Calculated properties

PVZr (space group Pnma) / DFT-PBEsol / volume per atom: 14.9 Å3/atom; vs observed: volume 15.39 Å³/atom (diffraction)
Gd3O6Sc (space group Ia-3) / DFT-r2SCAN / E_f: -3.72 eV per atom
(211) Pt5Ti2V surface (space group Ibam) / DFT-r2SCAN / surface energy: 2.16 J m⁻²
(210) GeMgO6Te surface (space group P4_2nm) / DFT-r2SCAN (remark: may be polar) / surface energy: 1.54 J m⁻²
magnesium selenite (space group Pnma) / a hybrid's calculation of manganese's light (HSE06 ΔSCF on r2SCAN+U's structure, scaled to measurement) / Mn²⁺ emission energy: 1.805 eV
(110) GaNSr surface (space group P4/nmm) / the study of adsorption in HSE06 (starting from r2SCAN's structures) / energy of hydrogen adsorption with the Heyd–Scuseria–Ernzerhof (HSE06) functional: -1.03 eV
melilite-type Ba2CuGe2O7 / DFT-r2SCAN / volume per atom: 16.4 Å3/atom
B2MgNi3 (space group P6_422) / DFT-r2SCAN / D_calc: 6.26 g/cm³ / E_compound − E_competing phases: -118 meV/atom / cohesive energy: 5.07 eV per atom / DOS(E_F): 0.21 per eV per atom